We ran DFT-PBE on WO3 [Pm-3m] and found that its atomic volume is 13.9 Å^3/atom. Experimentally, WO3 (P21/c) has a volume of 13.24 Å³/atom (diffraction).
We ran DFT-r2SCAN on PdTi2GeSi2 [P4mm] (at 4 GPa) and found that its mean density of states in a window of roughly ±0.4 eV centred on EF is 0.691 states/eV per atom.